Computed values

* ordered Hf0.75Zr0.25N (Cmmm), pressure: 6 GPa: PET-MAD-S 1.6 (machine-learned potential) average volume per atom 11 A^3/atom
* MoSSe (P63mc): optB88-vdW average volume per atom 20 A^3/atom
* hcp Ir, +3% biaxial strain parallel to (11-20): MACE-MPA-0 (machine-learned potential) average volume per atom 15 A^3/atom [observed: unstrained Ir (Fm-3m): volume = 14.15 Å³/atom (diffraction)]
* rock salt ZrN: PBE average volume per atom 12 A^3/atom [observed: volume = 11.99 Å³/atom (diffraction)]
* PdCo5Al6 (C2/m): MACE-MPA-0 (machine-learned potential) average volume per atom 12 A^3/atom
* L10 NiPt (P4/mmm): LDA average volume per atom 13 A^3/atom
* ZnO: PBE+U average volume per atom 12 A^3/atom [observed: volume = 11.90 Å³/atom (293 K, diffraction)]
* C15b Laves phase MgCu4Sn: PBEsol average volume per atom 14 A^3/atom